First-principles data

vdW-DF-cx gives Cs2AgF4 in #64 a volume of 21.0 Å³ per atom. Experiment gives Cs2AgF4 (I4/mmm) a volume of 21.27 Å³/atom (diffraction).

r2SCAN predicts that orthopyroxene-type MnGeO3 has a m_spin(Mn) of 4.15 Bohr magnetons. When MnGeO3 (Pbca) is measured, the ordered moment is 4.27 μB (orthorhombic, for Mn, 1.1 K, Mn II site).

r2SCANh gives BaFe12O19 in #194 a m_spin(Fe) of 3.95 Bohr magnetons and a m_spin(O) of 0.41 Bohr magnetons. When it is measured, the ordered moment is 4.27 μB (single crystal, for Fe, 4 K, single-crystal neutron diffraction).

HSEsol gives MoI2 in #64 a formation enthalpy of -0.51 eV/atom. Experiment gives it a formation enthalpy of -105 kJ/mol, or -0.363 eV/atom.